{"compound": "Al2O3 (aluminum oxide)", "space_group": "R-3", "method": "r2SCAN+D4", "remark": "doubtful: it includes the strain energy of another functional's geometry", "heat of formation [eV atom⁻¹]": -3.3, "expt.": "Al2O3 (rhombohedral, R-3c): formation enthalpy -1675.7 kJ/mol (298 K)"}
{"compound": "MgCr2O4 (magnesium chromite)", "space_group": "Fd-3m", "method": "r²SCAN", "remark": "not the ground state", "net magnetic moment μ [μB/atom]": 0.9}
{"compound": "AlInO4Zn(11-20) surface", "space_group": "R3m", "system": "6.6 Å thick film", "method": "HSE", "computed VBM–CBM gap [eV]": 3.2}
{"compound": "MoW(001) surface", "space_group": "Pmmm", "system": "6.7 Å thick film", "method": "GGA-PBEsol", "surface energy per unit area [J m-2]": 3.4}
{"compound": "Pb2SSe(100) surface", "space_group": "Pmmn", "system": "8.6 Å thick film", "method": "HSE06@PBE", "electron affinity (EA) [eV]": 3.3}
{"compound": "GaAlP2", "space_group": "P3m1", "system": "(11-20) surface, 9.6 Å film", "method": "PBE+D3(BJ)", "ionization potential (IP) [eV]": 5.6}
{"compound": "Al", "space_group": "Fm-3m", "system": "(111) surface, 9.3 Å film", "method": "GGA-PBE", "workfunction [eV]": 4.0, "expt.": "work function 4.25 eV (single crystal, (111) face, clean surface)"}
{"compound": "Ti2WMoSi4", "space_group": "Pmm2", "system": "Sb substituting for Si (next to 2 Mo, 6 Si, 3 Ti and 1 W), 12.5% Sb", "method": "r²SCAN", "lattice parameter a [Å]": 3.169, "lattice parameter b [Å]": 7.685, "length of lattice vector c [Å]": 5.023, "mean dopant-site bond length (CN = 12) [Å]": 2.891, "relative variation of the volume per atom [%]": 4.476}
{"compound": "Bi2O2Se (bismuth oxyselenide)", "space_group": "I4/mmm", "system": "(101) surface plane, 3.7 Å thick film", "method": "GGA-PBEsol", "electron affinity (EA) [eV]": 3.5}
{"compound": "ScInAl2O6", "space_group": "P-3m1", "method": "GGA-PBEsol", "V/N [Å³/atom]": 11}
{"compound": "FeB (iron monoboride)", "space_group": "Cmcm", "method": "GGA-PBEsol", "net magnetic moment μ [μB/atom]": 0.6, "expt.": "FeB (Pnma): saturation moment per atom 0.56 μB (extrapolated to 0 K)"}
{"compound": "BaSn2Zn2", "system": "(100) surface slab, film thickness ~7 Å", "method": "LDA+SOC", "N(E) within ~0.2 eV of E_F [states/eV per atom]": 0.423}
{"compound": "Sb2Se2Te", "space_group": "R-3m", "system": "neutral hydrogen at an interstitial site (H_i), biaxial ε_∥ = +1%, (0001) plane in the ordered lattice's basis, cell size 35 atoms, μ_i at pure-element values", "method": "MACE-MPA-0+D3(BJ) (machine-learned potential)", "defect formation enthalpy ΔH_f [eV]": 0.5}
{"compound": "PbSn4Se5", "space_group": "I4/mmm", "system": "(100) surface, 8.5 Å film", "method": "LDA", "remark": "doubtful: the k-points may have missed a band edge, or a crossing of bands", "electron affinity (EA) [eV]": 4.1}
{"compound": "Fe3Co", "space_group": "Cmmm", "system": "(010) surface, 6.0 Å film", "method": "GGA-PBE", "net magnetic moment μ [μB/atom]": 2.4}
{"compound": "BiSSbTe2", "system": "neutral antisite antimony on the tellurium sublattice (Sb_Te) (next to 2 Bi and 1 Sb) in a sheet, 20-atom simulation cell", "method": "HSE", "remark": "doubtful", "cell spin magnetic moment [μB]": 0.499, "largest atomic spin magnetic moment [μB]": 0.084}
{"compound": "WS2 (tungsten disulphide)", "system": "neutral sulfur vacancy defect (Vac_S) in a sheet, 36-atom host supercell, S-rich regime", "method": "PET-OMat-S (machine-learned potential)", "defect formation enthalpy ΔH_f [eV]": 3.0}
{"compound": "GeO8Si2Sn", "space_group": "C2", "method": "RPBE", "remark": "doubtful: it includes the strain energy of another functional's geometry", "heat of formation [eV atom⁻¹]": -1.9}
{"compound": "AuCu3Sn4", "space_group": "P-3m1", "system": "iron dopant on a copper site (Fe_Cu) (next to 1 Au, 1 Cu and 6 Sn), 1/12 substitution", "method": "GGA-PBEsol", "substitution energy [eV]": 0.5}
{"compound": "GeO7ScSiY", "space_group": "P1", "method": "GGA-PBE", "computed VBM–CBM gap [eV]": 4.5}
{"compound": "MoNbS4", "space_group": "P-6m2", "system": "neutral molybdenum vacancy defect (Vac_Mo), 24-atom simulation cell", "method": "optB88-vdW", "N(E) within ~0.4 eV of E_F [states/eV per atom]": 0.718}
{"compound": "Co3NiSi8", "space_group": "Pm-3m", "system": "neutral Si vacancy, 24-atom cell", "method": "r²SCAN", "average nearest-neighbor outward relaxation at the defect site [Å]": -0.008, "maximum host-atom displacement [Å]": 0.028}
{"compound": "BiScSe2Te", "space_group": "R3m", "system": "2D sheet, 3L", "method": "MACE-MPA-0+D3(BJ) (machine-learned potential)", "cleavage energy [J m-2]": 0.5}
{"compound": "Al2Bi2O7Rb2", "space_group": "P-3m1", "method": "SevenNet-0 (machine-learned potential)", "heat of formation [eV atom⁻¹]": -2.1}
{"compound": "chalcostibite copper antimony disulfide", "space_group": "Pnma", "method": "GGA-PBE", "heat of formation [eV atom⁻¹]": -0.2, "expt.": "formation enthalpy -126.9 kJ/mol (powder, 298 K, EMF with a Cu+ solid electrolyte)"}
{"compound": "Co2P", "space_group": "Pnma", "method": "GGA-PBE", "remark": "doubtful: it includes the strain energy of another functional's geometry", "heat of formation [eV atom⁻¹]": -0.5, "expt.": "formation enthalpy -46.9 kcal/mol (298 K)"}
{"compound": "cohenite (iron carbide)", "system": "(100) surface plane, 12.5 Å thick film", "method": "SevenNet-0 (machine-learned potential)", "surface energy per unit area [J m-2]": 2.9}
{"compound": "MnPdSi", "space_group": "P-62m", "method": "WC", "N(E) within ~0.4 eV of E_F [states/eV per atom]": 0.463, "spin polarization P close to the Fermi level [%]": -50.43, "largest atomic spin magnetic moment [μB]": 3.119}
{"compound": "BN", "space_group": "P-6m2", "system": "sheet, 4 layers", "method": "rev-vdW-DF2", "CBM effective mass [m_0]": 0.53}
{"compound": "BiCuOTe", "space_group": "P4/nmm", "system": "neutral bismuth vacancy defect (Vac_Bi), 32-atom simulation cell", "method": "GGA-PBE", "average nearest-neighbor outward relaxation at the defect site [Å]": 0.204, "maximum host-atom displacement [Å]": 0.206}
{"compound": "FeMnNiPd", "space_group": "P4mm", "method": "PW91", "net magnetic moment μ [μB/atom]": 1.9}
{"compound": "AsGa3PSb", "space_group": "P3m1", "method": "GGA-PBE", "frequency of the lowest Γ-point optical mode (negative values denote imaginary frequencies) [cm-1]": 42.93}